Task: estimate the r2SCAN result for AlFe in P4/mmm, #123.
Answer: average volume per atom 12.6 Å³ per atom
When AlFe (Pm-3m) is measured, the volume is 12.32 Å³/atom (diffraction).

Task: estimate the r2SCAN result for Mg₃Li₂F₈ in C2/m, #12.
Answer: average volume per atom 10.8 Å³ per atom